Calculated properties

ordered MnRu₂Sb₀.₂₅As₀.₇₅ [No. 221], ε = -2.25% along [001], all other strain components zero
functional: DFT-r2SCAN
net spin moment: 1.0 μB/atom

Ba₂O₆RuSc [No. 225]
functional: DFT-r2SCAN
remark: not the ground state
net spin moment: 0.3 μB/atom

Be5Fe [F-43m], spins ferromagnetic
functional: DFT-HSE06
net spin moment: 0.4 μB/atom

Ca₂NiO₄ [No. 139], opposite spins on successive (110) layers
functional: DFT-r2SCAN
net spin moment: 0.0 μB/atom

AlFe₁₄Sn [No. 65]
functional: WC
net spin moment: 1.8 μB/atom

AgCo₃Fe [No. 63]
functional: DFT-PBEsol
net spin moment: 1.5 μB/atom

GeMn₂ [No. 194], opposite spins on successive (112̄0) layers
functional: DFT (LDA)
net spin moment: 0.0 μB/atom

UPSe [P4/nmm], +2.4% uniaxial strain along [001], other dimensions held
functional: PBEsol+SOC
net spin moment: 0.5 μB/atom
experiment: unstrained UPSe (I4/mmm): saturation moment per atom = 0.3433 μB (5 K, spontaneous moment from easy-axis magnetisation)